Within r2SCAN, In$_2$Ge$_2$O$_7$ (P2$_1$/c) is found to have an atomic volume of 12.8 Å^3/atom. Measurements on In2Ge2O7 (C2/m) find a volume of 12.54 Å³/atom (diffraction).
Au$_7$Cu (Fmmm) was studied in EAM (force field), where its atomic volume equals 16.4 Å^3/atom.
half-Heusler MgPtSb was studied in WC, where its atomic volume equals 21.0 Å^3/atom.
Within r2SCAN, wakefieldite (YVO$_4$) is found to have an atomic volume of 13.3 Å^3/atom. When it is measured, the volume is 13.28 Å³/atom (diffraction).
Within PBEsol, rhombohedral Sb is found to have an atomic volume of 30.0 Å^3/atom. In the lab, it shows a volume of 29.96 Å³/atom (4 K, diffraction).
Within PBEsol, Pt$_2$CuAl (P4mm) is found to have an atomic volume of 14.0 Å^3/atom.
Within rev-vdW-DF2, tetragonal Pt$_2$Si is found to have an atomic volume of 15.6 Å^3/atom. Measurements on Pt2Si (I4/mmm) find a volume of 15.49 Å³/atom (diffraction).
Within PBEsol, TiCu3Ga4 (P4/mmm) is found to have an atomic volume of 13.7 Å^3/atom.
Within r2SCAN, InCu (Pmma) is found to have an atomic volume of 17.2 Å^3/atom.
Sc$_2$InAlN$_4$ (P3m1) was studied in r2SCAN, where its atomic volume equals 13.6 Å^3/atom.
Within HSE06, MgZnK$_2$F$_6$ (Fm-3m) is found to have an atomic volume of 13.2 Å^3/atom.
Within r²SCAN+D3(BJ)-ATM, KPtO$_6$I (P312) is found to have an atomic volume of 15.4 Å^3/atom.